ordered Ga0.75Al0.25N (C2/m, No. 12) | PBE | calculated minimum direct band gap 1.383 eV; vs measured: Ga0.75Al0.25N (alloy, P63mc): band gap 3.95 eV (film, 106 nm, 300 K, spectroscopic ellipsometry)
CoNiCu (I4mm) | PBEsol | a 2.465 Å | c lattice constant 10.56 Å
ordered Si0.5Sn0.5 (P3m1, No. 156), neutral native tin interstitial, 36-atom cell, Si-rich | LDA (remark: doubtful: it includes the strain energy of another functional's geometry) | ΔEf 1.52 eV
elemental silicon-II(001) slab, 4.6 Å film | PBEsol (remark: doubtful) | average DOS within approximately ±0.2 eV of the Fermi level 0.423 states/eV per atom
CoNiSi4 (P4/nmm, No. 129), indium substituting for silicon (next to 4 Co), 1 in 32 | MACE-MPA-0 (machine-learned potential) | substitution energy E_sub 1.52 eV
ZnAl6SiN8 (Pm, No. 6), neutral vacancy on the nitrogen sublattice (site 5 of 6), 32-atom cell, from the pure elements | PET-OMat-S+D3(BJ) (machine-learned potential) | ΔEf 5.23 eV
Hf3VSe8 (C2/m) | PBE+D3(BJ) (remark: doubtful) | heat of formation -1.12 eV per atom
Ti2BC(100) slab (P21/m, No. 11), 8.7 Å film | rev-vdW-DF2 | vacuum work function 3.46 eV
Hf3NbO8 (Pmm2), neutral O vacancy (site 4 of 6), 24-atom cell | PBE (remark: doubtful) | average DOS within approximately ±0.4 eV of the Fermi level 0.216 states/eV per atom
Y2GaAlN4 (Cm) | PBEsol | calculated density 4.784 g cm⁻³ | nearest-neighbor distance averaged over all atoms 1.988 Å | a 12.44 Å | unit cell dimension b 3.488 Å | c lattice constant 6.051 Å | β angle of the conventional unit cell 119.1 degrees
ordered TiSi0.5Ge0.5 (C2/m, No. 12) | r2SCAN | average DOS within approximately ±0.2 eV of the Fermi level 0.517 states/eV per atom | ⟨vF⟩ 3.598 10⁵ m/s
SnPtSSe3 (P3m1, No. 156) | LDA | average DOS within approximately ±0.4 eV of the Fermi level 0.211 states/eV per atom